trigonal Hg₃SSe₂ (space group P3m1) (at 4 GPa) was studied in HISS, where its calculated direct band gap equals 0.418 eV.
Within HSE06 hybrid DFT, orthorhombic MgZn₃F₈ (space group Immm) is found to have a calculated direct band gap of 6.907 eV.
orthorhombic InGa₃As₄ (space group Pmm2) was studied in HSE06 hybrid DFT, where its calculated direct band gap equals 0.889 eV. In the lab, In0.25Ga0.75As (alloy, F-43m) shows a band gap of 1.18 eV (film, strained on GaAs, optical measurement).
Within HSE06 hybrid DFT, tetragonal silver lanthanum molybdate (LaAgMo₂O₈) (space group I-4) is found to have a calculated direct band gap of 4.067 eV.
rhombohedral SnGeSeTe (space group R3m) was studied in HISS, where its calculated direct band gap equals 0.845 eV.
orthorhombic MgZn₃O₄ (space group Cmcm) was studied in HSE06 hybrid DFT, where its calculated direct band gap equals 3.189 eV. In experiments on MgZn3O4 (alloy, P63mc), the band gap is 3.83 eV (film, optical absorption).
Within HSE06 hybrid DFT, tetragonal Li₂MgHgSb₂ (space group P-4m2) is found to have a calculated direct band gap of 0.726 eV.
monoclinic La₂HfZrO₇ (space group Cm) (at 15 GPa) was studied in HSE06 hybrid DFT, where its calculated direct band gap equals 4.778 eV.
Within sX-LDA, trigonal SrAl₂C₂ (space group P-3m1) is found to have a calculated direct band gap of 1.653 eV and a hole effective mass (harmonic mean over directions) of 0.430 m0.
Zr2CN4 (space group P-3m1) was studied in HSE06 hybrid DFT, where its calculated direct band gap equals 3.392 eV.
HfZrTiS6 (space group P312) was studied in r2SCAN meta-GGA, where its calculated direct band gap equals 1.295 eV.
Within optB88-vdW, orthorhombic copper thiophosphate (Cu₃PS₄) (space group Pmn2₁) is found to have a calculated direct band gap of 1.018 eV.
GaAl3PAs3 (space group P3m1) was studied in optB88-vdW, where its calculated direct band gap equals 1.262 eV.
Within DSH, monoclinic Na₆In₂As₃P (space group Cm) is found to have a calculated direct band gap of 1.420 eV.
Within TASK, tetragonal GeSi₃C₄ (space group P-4m2) (+3% uniaxial strain along [001]) is found to have a calculated direct band gap of 2.253 eV.
Within DFT-LDA, rhombohedral K₂ZnGeCl₆ (space group R3) (-1.5% biaxial strain in the (10-10) plane) is found to have a calculated direct band gap of 3.546 eV.